DFT results

NbWRuCu5 (Pmm2) was studied in DFT-r2SCAN, where its density equals 10.83 g/cm³, its mean distance to the nearest neighbour equals 2.571 Å, its lattice constant a equals 3.679 Å, its lattice constant b equals 3.957 Å, its lattice constant c equals 7.327 Å and its mean distance from the Cu site to its 12 nearest neighbours equals 2.665 Å. trigonal Zr2VS4Se2 (P3m1, no. 156) was studied in rev-vdW-DF2, where its density equals 4.338 g/cm³, its mean distance to the nearest neighbour equals 2.558 Å, its lattice constant a equals 3.487 Å, its lattice constant c equals 18.89 Å and its mean distance from the Zr site to its 6 nearest neighbours equals 2.567 Å. rhombohedral Ge4S2SeTe (R3m, no. 160) (R3m order with 10% unlike pairs) was studied in DFT-r2SCAN, where its density equals 4.985 g/cm³, its mean distance to the nearest neighbour equals 2.618 Å, its lattice constant a equals 3.911 Å and its lattice constant c equals 84.67 Å. Experimentally, Rb2NaNiF6 (Fm-3m) has a = 8.37 Å (powder). elpasolite Rb2NaNiF6 was studied in DFT-r2SCAN, where its density equals 4.240 g/cm³, its mean distance to the nearest neighbour equals 2.136 Å, its lattice constant a equals 8.312 Å and its mean distance from the Na site to its 6 nearest neighbours equals 2.271 Å. rhombohedral Se7O6F30 (R-3, no. 148) was studied in r2SCAN+rVV10, where its density equals 3.878 g/cm³, its mean distance to the nearest neighbour equals 1.722 Å, its lattice constant a equals 8.344 Å, its lattice constant c equals 25.97 Å and its mean distance from the Se site to its 6 nearest neighbours equals 1.736 Å. tetragonal Cs2TaBr4I2 (I4/mmm, no. 139) was studied in DFT-r2SCAN, where its density equals 4.864 g/cm³, its mean distance to the nearest neighbour equals 2.926 Å, its lattice constant a equals 7.936 Å, its lattice constant c equals 11.06 Å and its mean distance from the Ta site to its 6 nearest neighbours equals 2.646 Å. Within DFT-HSE06, trigonal LaZrNbO6 (P-31c, no. 163) is found to have a density of 5.399 g/cm³, a mean distance to the nearest neighbour of 2.047 Å, a lattice constant a of 5.398 Å, a lattice constant c of 10.21 Å and a mean distance from the Zr site to its 6 nearest neighbours of 2.086 Å. Within r2SCAN+rVV10, HfNbSe4 (P-3m1) is found to have a density of 6.874 g/cm³, a mean distance to the nearest neighbour of 2.635 Å, a lattice constant a of 3.632 Å, a lattice constant c of 24.83 Å and a mean distance from the Nb site to its 6 nearest neighbours of 2.628 Å.